First-principles data

| formula | symmetry | observed | theory | B_0 [GPa] |
|---|---|---|---|---|
| orthorhombic CoMn3B4 | Amm2 | - | r2SCAN meta-GGA | 223 |
| FeCr2Te4 | C2/m | - | r2SCAN meta-GGA | 47 |
| tetragonal Pd2Fe3 | I4/mmm | - | r2SCAN meta-GGA | 171 |
| orthorhombic YSe2S | Cmcm | - | r²SCAN+rVV10 | 60 |
| orthorhombic vanadium difluoride | Pbca | - | r2SCAN meta-GGA | 99 |
| orthorhombic Al2NiFe | Pmmm | - | r2SCAN meta-GGA | 143 |
| trigonal praseodymium oxysulphide | P-3m1 | - | r²SCAN+rVV10 | 115 |
| tetragonal ZnY5Se4 | I4/m | - | r2SCAN meta-GGA | 73 |
| rhombohedral YKO2 | R-3m | - | DFT (PBEsol) | 88 |
| hexagonal Tc2Cr3C4 | P6_3/mmc | - | r2SCAN meta-GGA | 354 |
| cubic Al3Au4 | Im-3m | - | r2SCAN meta-GGA | 130 |
| rhombohedral V4TiC5 | R-3m | - | r2SCAN meta-GGA | 310 |
| rhombohedral Fe3Mn3Si2 | R3m | - | r2SCAN meta-GGA | 138 |
| pyrochlore lanthanum stannate | - | bulk modulus 190 GPa (polycrystal, ultrasonic resonance) | r2SCAN meta-GGA | 173 |
| rhombohedral zirconium pyrovanadate | R-3 | ZrV2O7 (β): bulk modulus 20.8 GPa | r2SCAN meta-GGA | 16 |
| LiHfPtTl | F-43m | - | r²SCAN+rVV10 | 139 |